Calculated properties

layered perovskite Sr2RuO4 in I4/mmm; MACE-MPA-0 (machine-learned potential); mean atomic volume: 14 Å3/atom; vs experiment: volume = 13.64 Å³/atom (diffraction)
Ba2SiSe2S3 in Cm; r²SCAN; mean atomic volume: 29 Å3/atom
Ta2AlLaO8 in P2; GGA-PBEsol; mean atomic volume: 12 Å3/atom
Hf2Te3Se5 in Pm; optB88-vdW; mean atomic volume: 28 Å3/atom
Ag2Cs3Cl3Br2 in I4/mmm; PET-OMat-S (machine-learned potential); mean atomic volume: 38 Å3/atom
CuZn2BSe4 in C2; GGA-PBEsol; mean atomic volume: 19 Å3/atom
NiSn in P63/mmc; SevenNet-l3i5 (machine-learned potential); mean atomic volume: 17 Å3/atom; vs experiment: volume = 18.18 Å³/atom (diffraction)
AlCr in Pnma; GGA-PBEsol (remark: doubtful); mean atomic volume: 13 Å3/atom
Y12SiGeTe6Se4 in C2/m; GGA-PBEsol; mean atomic volume: 26 Å3/atom
AuLaSrSTe2 in Cmcm; r²SCAN; mean atomic volume: 29 Å3/atom
ZnAu2Pd2 in Fmmm; HSE; mean atomic volume: 16 Å3/atom
ScGe2Sb3Te8 in Cm; rVV10; mean atomic volume: 32 Å3/atom
Au3AgCa2Ge2S8 in P2; PET-OMAD-S (machine-learned potential); mean atomic volume: 22 Å3/atom
barium zirconium oxide in R-3; HSE; mean atomic volume: 16 Å3/atom; vs experiment: BaZrO3 (Pm-3m): volume = 14.73 Å³/atom (diffraction)
Ag5Al3 in C2/m; EAM (force field) (remark: doubtful: it relaxed to a cell whose proportions differ from the given one's by over 8%); mean atomic volume: 17 Å3/atom
K2Sr2Ge2O7 in P-3; r²SCAN; mean atomic volume: 18 Å3/atom